{"compound": "Ta2CN", "space_group": "No. 156", "method": "DFT-r2SCAN", "volume [A^3/atom]": 13.5}
{"compound": "In6GaNAs6", "space_group": "No. 160", "method": "DFT-r2SCAN", "volume [A^3/atom]": 26.1}
{"compound": "β-Ga2O3", "space_group": "No. 12", "system": "uniaxially strained by +3% along [010]", "method": "DFT-PBEsol", "volume [A^3/atom]": 10.9, "observed": "unstrained Ga2O3 (C2/m): volume = 10.44 Å³/atom (273 K, diffraction)"}
{"compound": "FeCoW2O8", "space_group": "P2", "system": "+3% biaxial strain in the (001) plane", "method": "MACE-MPA-0 (machine-learned potential)", "volume [A^3/atom]": 12.3}